Task: estimate the GW (G0W0 from PBE) result for wurtzite gallium arsenide (P6₃mc).
Answer: computed smallest direct gap 0.576 eV
Experimentally, GaAs (sphalerite, F-43m) has a band gap of 1.43 eV (at Γ).

Task: estimate the GW (G0W0 from PBE) result for orthorhombic HfSnO₄ (Cmmm).
Answer: computed smallest direct gap 3.729 eV

Q: What does DFT-HSE06 give for matlockite (PbFCl) (P4/nmm)?
A: The computed smallest direct gap is 4.645 eV.
Measurements on it find a band gap of 5.2 eV (single crystal, reflection spectroscopy).

Task: estimate the DFT-PBEsol result for vacancy-ordered double perovskite cesium hexachloroplatinate (-1.5% (001) biaxial strain).
Answer: computed smallest direct gap 1.880 eV
As measured, unstrained Cs2PtCl6 (Fm-3m) has an optical gap of 2.16 eV (powder).

Task: estimate the BLYP result for zinc blende tin carbide (+0.8% uniaxial deformation along [110]).
Answer: computed smallest direct gap 0.191 eV

Task: estimate the HSE06@PBE result for CuAu-ordered Ga₀.₅Al₀.₅N (+1% (001) biaxial strain).
Answer: computed smallest direct gap 3.891 eV

Task: estimate the HSE06@PBE result for trigonal ordered MoSe₁.₅Te₀.₅ (P3m1) (-0.75% (0001) biaxial strain).
Answer: computed smallest direct gap 1.768 eV
In experiments on MoSe1.5Te0.5 (alloy, P63/mmc), the optical gap is 1.42 eV (1 layer, photoluminescence peak).

Task: estimate the HSE03 result for cubic sodium phosphide (Na₃P) (Fm3̄m).
Answer: computed smallest direct gap 1.182 eV

Task: estimate the DFT (LDA) result for rhombohedral SnZnS₂ (R3m) (-2.4% (0001) biaxial strain).
Answer: computed smallest direct gap 1.164 eV

Task: estimate the PBE0@PBE result for cubic perovskite cesium calcium fluoride (Pm3̄m) (+1% (001) biaxial strain).
Answer: computed smallest direct gap 10.11 eV

Task: estimate the DFT-PBEsol result for rhombohedral ordered KTa₀.₅Nb₀.₅O₃ (R3m) (-1.5% (0001) biaxial strain).
Answer: computed smallest direct gap 2.132 eV

Q: What does PW91+SOC give for delafossite AgAlO2 (R-3m)?
A: The computed smallest direct gap is 2.920 eV.

Task: estimate the PBE0@PBE result for triclinic KLi₃GeO₄ (P1̄) (-1.5% (001) biaxial strain).
Answer: computed smallest direct gap 6.292 eV

Task: estimate the GW (G0W0 from PBE) result for WS2 (P63/mmc) (-3% biaxial strain in the (0001) plane).
Answer: computed smallest direct gap 2.709 eV
When unstrained WS2 (P63/mmc) is measured, the smallest direct gap is 1.98 eV (300 K, A exciton transition energy, exciton binding not added).

Q: What does HSE06@PBE give for GeBiSb3Te7 (P3m1) (remark: doubtful: the step to a band edge, which was taken from another method's bands, may not hold here)?
A: The computed smallest direct gap is 0.328 eV.

Q: What does HSE06@PBE give for hexagonal lithium arsenide (Li₃As) (P6₃/mmc)?
A: The computed smallest direct gap is 2.495 eV.

Task: estimate the HSE06@PBE result for GaAlO3 (R3) (+3% biaxial strain in the (0001) plane, other dimensions held).
Answer: computed smallest direct gap 5.076 eV
In the lab, GaAlO3 (alloy, R-3c) shows a band gap of 6.45 eV (film, XPS energy-loss onset).

Q: What does RPBE give for CsPbI₂Br perovskite (P4/mmm)?
A: The computed smallest direct gap is 1.444 eV.

Q: What does DFT-r2SCAN give for tetragonal ordered Sc₀.₅In₀.₅N (P4/mmm)?
A: The computed smallest direct gap is 1.315 eV.

Task: estimate the DFT (LDA) result for Ga8Se5S3 (P3m1).
Answer: computed smallest direct gap 0.680 eV

Task: estimate the DFT-PBEsol result for rock-salt NaBr (Fm-3m) (-3.6% biaxial strain in the (001) plane).
Answer: computed smallest direct gap 4.203 eV
In experiments on unstrained NaBr (NaCl structure, Fm-3m), the band gap is 7.5 eV.

Task: estimate the PBE0 result for tetragonal Sr₃HfTiO₇ (I4mm) ((001) in-plane biaxial strain of +2.4%, no out-of-plane cell relaxation).
Answer: computed smallest direct gap 4.329 eV

Task: estimate the DFT-PBE result for orthorhombic zirconium germanate (ZrGeO₄) (Pmmn).
Answer: computed smallest direct gap 1.124 eV

Task: estimate the DFT (LDA) result for hexagonal ordered InGa₀.₅Al₀.₅O₃ (P6̄m2) (pressure: 9 GPa).
Answer: computed smallest direct gap 2.192 eV

Q: What does DFT-PBEsol give for 15R-SiC (R3m) (-0.75% biaxial strain in the (0001) plane)?
A: The computed smallest direct gap is 3.129 eV.
When unstrained SiC (cubic, F-43m) is measured, the smallest direct gap is 6.0 eV (300 K).

Task: estimate the HSE06@PBE result for a free-standing 2D crystal of Mg₂SnBr₆.
Answer: computed smallest direct gap 4.013 eV

Q: What does PBE0 give for GaAl2NP2 (P3m1)?
A: The computed smallest direct gap is 1.510 eV.

Q: What does DFT-PBE give for trigonal ordered AlP₀.₅As₀.₅ (P3m1) (+3% (0001) biaxial strain)?
A: The computed smallest direct gap is 1.363 eV.

Task: estimate the HSE06+D3(BJ)-ATM result for orthorhombic tridymite (silica) (C222₁).
Answer: computed smallest direct gap 7.380 eV
When SiO2 (P42/mnm) is measured, the optical gap is 8.75 eV (single crystal, 290 K, optical absorption threshold).

Q: What does DFT-PBEsol give for trigonal ordered Sn₀.₂₅Si₀.₇₅O₂ (P3) (pressure: 1.5 GPa)?
A: The computed smallest direct gap is 3.498 eV.

Task: estimate the HSE06@PBE result for monoclinic Ga₆AlN₇ (C2/m) (+1% (100) biaxial strain).
Answer: computed smallest direct gap 1.938 eV

Task: estimate the DFT-PBE result for Li2TaSbO6 (P4/m) (at 3 GPa).
Answer: computed smallest direct gap 2.513 eV